Calculated properties

RuGa2 (space group Fddd), (101) surface by DFT (r2SCAN) → surface energy 1.7 J/m2
Gd2W3O12 (space group Pbcn) by HSE06, on the structure from r2SCAN → high-frequency dielectric constant ε_∞ 2.59
trigonal AuGeTe (space group P3m1) by DFT (r2SCAN) → electrical resistivity of a square nanowire 8 nm wide at 300 K (r2SCAN) 32.9 μΩ cm
trigonal Sc2TeS2 (space group P-3m1) by r2SCAN+D3 → Debye sound velocity 2.70 km/s, highest acoustic velocity v_max over all propagation directions 5.86 km/s, lowest elastic wave velocity along any direction 1.68 km/s, acoustic impedance Z (polycrystal) 21.3 MRayl, minimum lattice thermal conductivity at 300 K (Cahill model) 0.65 W/(m·K)
monoclinic SnCdCu2TeSe3 (space group Cm) by r2SCAN+rVV10 → theoretical energy gap 0.0 eV
monoclinic Rb2TeO3 (rubidium tellurite) (space group C2/m) by DFT (r2SCAN) → average volume per atom 23 A^3/atom [measured: volume 22.73 Å³/atom (diffraction)]
PuNi2Ge2 (space group P4/nmm) by DFT (r2SCAN) → average volume per atom 16 A^3/atom
rhombohedral La2SeF4 (space group R-3m) by DFT (r2SCAN) → bulk modulus 99 GPa
AgNiF6 (space group P-1) by Boltzmann equation in r2SCAN → ratio of coherence conductivity κ_c to total lattice thermal conductivity κ_L at 300 K (BTE with the r2SCAN functional) 15.09 %, mean relative phonon linewidth at 300 K (BTE, r2SCAN) 3.41 %
tetragonal thorium osmium silicide ThOs2Si2 (space group I4/mmm), wavelength: 800, thickness: 10 by DFT (r2SCAN) → CIE b* -1, CIELAB chroma C*_ab 3, solar absorptance α_s (flat surface) 52 %, visible light transmittance of a film 10 nm thick 34 %, width of the hyperbolic energy window 0.00 eV, polarised reflectance contrast ΔR at 800 nm 29 points
orthorhombic molybdenum beryllium boride Mo2BeB(111) surface (space group Amm2) by DFT (r2SCAN) → surface energy 3.2 J/m2
monoclinic YSbSe3 (space group P2_1/m) by Boltzmann equation in r2SCAN+rVV10 → ratio of coherence conductivity κ_c to total lattice thermal conductivity κ_L at 300 K (BTE with the r2SCAN functional) 3.51 %, mean relative phonon linewidth at 300 K (BTE, r2SCAN) 1.41 %
tetragonal silver magnesium gallium sulfide AgMg2GaS4(102) surface (space group I-42m) by DFT (r2SCAN) → surface energy 0.6 J/m2
BiSe2 (space group C2/m) by r2SCAN+rVV10 → average volume per atom 28 A^3/atom
hexagonal Al5C3N (space group P6_3/mmc) by MPB, on r2SCAN with the gap of HSE06 → minimum pitch between two waveguides at 1310 nm 1356 nm
tetragonal cadmium zinc selenide CdZn4Se5 (space group I-4m2) by a photodiode's simulation (drift-diffusion, with HSE06's gap and AMSET on r2SCAN's bands) → photodiode cut-off frequency 17.24 GHz, bandwidth-efficiency product (BEP) 12.95 GHz, photocurrent density at saturation 4908.4 A/cm², quantum efficiency under 580 nm illumination 75 %
monoclinic Pb4Zr3TiO12 (PZT 75/25) (space group Pm) by r2SCANh → E_f -2.7 eV atom⁻¹
Nd6C3F2 (space group C2/m) by DFT (r2SCAN) (remark: without scattering by electrons; metallic, and in good metals electrons carry most of the heat; the lattice part leaves out scattering by electrons, so may be too high) → κ_L along a at 300 K (BTE, r2SCAN) 3.65 W/(m·K), r2SCAN lattice thermal conductivity κ_L in the b direction at 300 K from the phonon Boltzmann equation 3.34 W/(m·K), c-axis lattice thermal conductivity at 300 K from the Boltzmann transport equation with r2SCAN 1.40 W/(m·K), isotope-pure κ_ph at T = 300 K, averaged over directions (BTE, r2SCAN) 2.75 W/(m·K), r2SCAN-BTE phonon thermal conductivity at 300 K, maximised over all directions 3.65 W/(m·K)
orthorhombic intermetallic Pa2Pt(011) surface (space group Fmmm) by DFT (r2SCAN) → surface energy 1.7 J/m2
cubic Zn4Se3S (space group P-43m), temperature: 600, bands: hse06, doping: 19 by r2SCAN's bands fitted to HSE06's (with spin-orbit coupling) → HSE06+SOC band gap of the bands used (negative for band overlap) 2.53 eV
h-yttrium indium oxide by hybrid DFT (HSE06) → theoretical minimum vertical gap between the valence and conduction bands 3.90 eV
orthorhombic intermetallic Mn24Fe5 (space group Fmm2) by DFT (r2SCAN) (remark: the magnetic order is undecided) → largest local moment 3.49 μB, magnetization 0.00 T, absolute value of the spin polarization at E_F 0.00 %
monoclinic Cu2TeS2 (space group C2/m) by r2SCAN+rVV10 → ratio of the two largest principal plasma energies (smaller/larger) 0.86, solar absorptance α_s (flat surface) 51 %, visible light transmittance of a film 200 nm thick 0.00 %, Q_LSP (−ε′/ε″) at 555 nm 0.23, reflectance at 555 nm 53 %, polarised reflectance contrast ΔR at 555 nm 48 points
BeSiP2 (space group I-42d) by DFT (r2SCAN) → average volume per atom 17 A^3/atom